DFT results

Task: estimate the r2SCAN meta-GGA result for orthorhombic Co$_{2}$CrO$_{5}$ (Cmcm, #63).
Answer: magnetic moment 0.25 μB per atom

Task: estimate the DFT-LDA result for CoNiIn2 (P4/mmm) (-2.4% biaxial strain in the (001) plane).
Answer: calculated band gap 0.00 eV

Q: What does DFT (PBE) give for a two-dimensional crystal of vanadium diselenide?
A: The mean in-plane Young's modulus of the sheet is 76.06 N/m and the largest spin moment on one atom is 0.999 μB.

Task: estimate the DFT (PBEsol) result for hexagonal ordered CaCl$_{1.5}$Br$_{0.5}$ (P-6m2, #187) (remark: without LO-TO splitting).
Answer: highest zone-center phonon 294 cm⁻¹

Task: estimate the TPSS result for SnSi4Ge5 (R3m) (remark: doubtful: it includes the strain energy of another functional's geometry).
Answer: formation energy 0.08 eV per atom

Q: What does DFT (PBE) give for Cs (Im-3m) (+1.5% biaxial strain in the (111) plane)?
A: The density of states within about 0.2 eV of the Fermi level is 1.267 states/eV per atom, the mean Fermi velocity is 5.533 10⁵ m/s, the energy relative to the unstrained cell is 0.200 meV/atom and the mean in-plane stress, positive in tension is 0.042 GPa.

Task: estimate the DFT (PBE) result for trigonal Cu$_{2}$InO$_{4}$Sc (P-31m, #162) (uniaxial strain ∥ [0001]: +3%).
Answer: lattice constant a 5.666 Å, lattice constant c 11.93 Å, density 5.269 g/cm³, mean distance to the nearest neighbour 1.957 Å, shortest distance from O to its first shell of neighbours 1.879 Å and longest distance from O to its first shell of neighbours 1.885 Å

Task: estimate the DFT (PBE) result for Cu3CTe (Amm2) (on the lattice of Cu3CSe).
Answer: density of states within about 0.2 eV of the Fermi level 0.505 states/eV per atom

Task: estimate the rev-vdW-DF2 result for hexagonal GeSb4Te7 (P-3m1).
Answer: volume 31.6 Å³ per atom

Task: estimate the DFT (PBE) result for trigonal AlBiGaSb (P3m1, #156) (+0.75% (0001) biaxial strain).
Answer: volume 32.1 Å³ per atom

Task: estimate the DFT (PBEsol) result for In2GaSb3 (I-4m2).
Answer: volume 32.6 Å³ per atom

As measured, Nb2O5 (C2/c) has a volume of 11.91 Å³/atom (diffraction).
Q: What does r2SCAN meta-GGA give for Nb2O5 (Pmmn)?
A: The volume is 14.0 Å³ per atom.

Q: What does DFT (PBEsol) give for tetragonal tungsten triselenide (P4/nmm, #129)?
A: The volume is 33.4 Å³ per atom.

Q: What does rev-vdW-DF2 give for hexagonal nickel selenide?
A: The density of states within about 0.2 eV of the Fermi level is 0.647 states/eV per atom.

Q: What does PET-MAD-S 1.6+D3(BJ) (machine-learned potential) give for hexagonal Na$_{2}$O$_{4}$SnSr (P-6m2, #187) (uniaxial strain ∥ [0001]: +1.6%)?
A: The volume is 15.8 Å³ per atom.

Q: What does Tersoff (force field) give for trigonal ordered Ge$_{0.75}$Si$_{0.25}$ (P3m1, #156) (strained +4.5% in shear between [0001] and [11-20])?
A: The energy relative to the unstrained cell is 7.209 meV/atom and the shear stress is 2.321 GPa.

Q: What does HSE06 hybrid DFT give for Sc2InAl2N5 (Imm2) (Imm2 order with 68% unlike pairs)?
A: The calculated band gap is 2.53 eV.

Task: estimate the DFT (PBEsol) result for monoclinic GeSi$_{6}$Sn$_{5}$ (Cm, #8).
Answer: lattice constant a 11.53 Å, lattice constant b 4.178 Å, lattice constant c 13.79 Å, density 4.184 g/cm³, mean distance to the nearest neighbour 2.462 Å and β of the conventional cell 94.50 °

In the lab, unstrained InAs (zincblende, F-43m) shows a highest zone-centre phonon of 217.4 cm⁻¹ (300 K, polarized micro-Raman).
Task: estimate the r2SCAN+D3(BJ) result for zinc blende indium arsenide ((001)-plane biaxial strain: -2.4%, cell clamped out of plane) (remark: without LO-TO splitting).
Answer: highest zone-center phonon 230 cm⁻¹

Q: What does DFT-LDA give for tetragonal BrK$_{2}$Na$_{2}$P (P4mm, #99) (remark: without LO-TO splitting)?
A: The highest zone-center phonon is 265 cm⁻¹.

Q: What does PET-OMat-S (machine-learned potential) give for orthorhombic BeS$_{2}$ (Cccm, #66) (+3% (001) biaxial strain)?
A: The energy relative to the unstrained cell is 12.91 meV/atom and the mean in-plane stress, positive in tension is 3.067 GPa.

Q: What does r2SCAN meta-GGA give for monoclinic ordered TiVSi$_{1.5}$Ge$_{0.5}$ (Pm, #6) (uniaxial strain ∥ [010]: -1%)?
A: The density of states within about 0.2 eV of the Fermi level is 0.628 states/eV per atom, the energy relative to the unstrained cell is 0.873 meV/atom and the uniaxial stress, positive in tension is -1.980 GPa.

Q: What does DFT (PBEsol) give for monoclinic Ag$_{2}$CuSn (Pm, #6) (-1.2% (001) biaxial strain)?
A: The volume is 16.7 Å³ per atom.

Task: estimate the r2SCAN meta-GGA result for a two-dimensional crystal of gallium telluride (remark: without LO-TO splitting).
Answer: highest zone-center phonon 290 cm⁻¹